DFT results

Ba2Ag2SeTeF2 (P4mm), -1.5% biaxial strain in the (100) plane; PBEsol; lowest ω_opt(Γ) (< 0 if imaginary): 43.90 cm^-1
CuAlTe2 (I-42d), +1.5% biaxial strain in the (100) plane; r2SCAN (remark: without LO-TO splitting); highest optical phonon frequency at Γ: 316 cm^-1
BaCO3 (R3m), -1% (0001) biaxial strain; rev-vdW-DF2; volume per atom: 14.7 A^3/atom [measured: unstrained BaCO3 (Pnma): volume 15.19 Å³/atom (diffraction)]
GaB2NSb2 (P3m1); PET-MAD-S 1.6 (machine-learned potential); c44: 55.51 GPa; polycrystalline Poisson's ratio ν (Hill average): 0.221; isotropic aggregate V_P: 5.740 km/s; isotropic aggregate V_S: 3.435 km/s; Debye temperature from elastic constants: 446.9 K
Y2VAu3 (R-3m); rMS-RPBEl; density of states within about 0.2 eV of the Fermi energy: 0.938 states/eV per atom; spin polarization near the Fermi level: 12.53 %; largest atomic spin magnetic moment: 2.545 μ_B
Cu2MnSiSe4 (I-42m), +0.8% (001) biaxial strain; SevenNet-0 (machine-learned potential); volume per atom: 22.2 A^3/atom
Ca2PdAu (Fm-3m), -0.5% (110) biaxial strain; r2SCAN; lowest ω_opt(Γ) (< 0 if imaginary): 54.08 cm^-1
SnZrF6 (R-3); r2SCAN; mean electronic dielectric constant ε_∞: 2.308; directionally averaged long-wavelength refractive index: 1.519; birefringence (n_e − n_o): 0.000
Ni6HfAl (P-6m2); PBEsol; bulk elastic modulus: 200 GPa
AgF (I4/mmm); rVV10; density of states within about 0.2 eV of the Fermi energy: 0.330 states/eV per atom; average Fermi velocity: 2.235 10⁵ m/s
A15 V3Pd (Pm-3n); vdW-DF-C09; volume per atom: 13.5 A^3/atom [measured: volume 14.07 Å³/atom (diffraction)]
AgCd2GaSe3S (Cm); r2SCAN; hole eff. mass (directional harmonic avg.): 0.334 m0; highest phonon frequency at q = 0 for the cell used in the calculation: 322.4 cm^-1; AgCd2GaS4–AgCd2GaSe4 mixing energy (I-42m endmembers as reference): 2.685 meV per atom
CrPtPdCu (F222); optPBE-vdW; net magnetization: 0.71 μB/atom
SrAg2P2 (I4/mmm); SOGGA; E_form: -0.47 eV/atom
ZnSi (R-3m), in the ZnAl lattice; LDA (remark: doubtful); average Fermi velocity: 11.05 10⁵ m/s
Mg2Cu3S4Te (R3m), uniaxial ε_[0001] = +3%, ε_⊥ = 0; r2SCAN; average nearest-neighbour interatomic distance: 2.365 Å; shortest bond length from Te to its first coordination sphere: 2.765 Å; longest Te–neighbour distance in the first coordination sphere: 3.002 Å
Mg6Ag2Pd (P-3m1); HSE06; calculated electronic band gap: 0.00 eV
CuHgGaTe3 (Cm); PET-OMAD-S (machine-learned potential); polycrystalline shear modulus in the Voigt-Reuss-Hill approximation: 17.20 GPa; E_VRH: 46.10 GPa; polycrystalline Poisson's ratio ν (Hill average): 0.340; isotropic aggregate V_P: 3.239 km/s; isotropic aggregate V_S: 1.594 km/s; Debye temperature from elastic constants: 172.8 K
KRbAg2O4 (Amm2), under 7.5 GPa pressure; r2SCAN (remark: without LO-TO splitting); highest optical phonon frequency at Γ: 630 cm^-1
Al2CO (P-4m2); r2SCAN; volume per atom: 11.1 A^3/atom
Cu2O3 (Fdd2); PBEsol; bulk elastic modulus: 110 GPa
PbCdSSe (P63mc); PBEsol; electron effective mass m*: 0.24 m0
LaPtBi2 (P4/nmm); SevenNet-l3i5 (machine-learned potential); c44: 11.06 GPa; polycrystalline Poisson's ratio ν (Hill average): 0.388; isotropic aggregate V_P: 2.604 km/s; isotropic aggregate V_S: 1.115 km/s; Debye temperature from elastic constants: 124.2 K
Mg2LaAg (F-43m); MS0; density of states within about 0.2 eV of the Fermi energy: 0.506 states/eV per atom; average Fermi velocity: 3.582 10⁵ m/s
Ga7AlS8 (P3m1), -0.5% [11-20] uniaxial strain; PET-MAD-S 1.6+D3(BJ) (machine-learned potential); volume per atom: 21.4 A^3/atom
CoPdNi2 (R3m), +1.2% (0001) biaxial strain; r2SCAN; net magnetization: 0.93 μB/atom
β-MoGe2 (I4/mmm); rev-vdW-DF2; density of states within about 0.2 eV of the Fermi energy: 0.254 states/eV per atom; average Fermi velocity: 3.848 10⁵ m/s
In4PBi3 (P-43m), in the In4AsBi3 lattice; r2SCAN; average nearest-neighbour interatomic distance: 2.761 Å; mean P-site bond distance (CN = 4): 2.663 Å
Nb2Sn (Fmmm); PBEsol (remark: doubtful: it relaxed to a cell whose proportions differ from the given one's by over 8%); density of states within about 0.4 eV of the Fermi energy: 0.549 states/eV per atom
Ca2CuAuN (P4/mmm); OFR2; volume per atom: 18.0 A^3/atom
Li4CuNCl2 (Immm); r2SCAN; calculated lowest direct band-gap energy E_dir: 1.489 eV
PdCu3 (Cmcm), in the PdZn3 lattice; PBEsol; bulk resistivity at room temperature: 4.9 μΩ·cm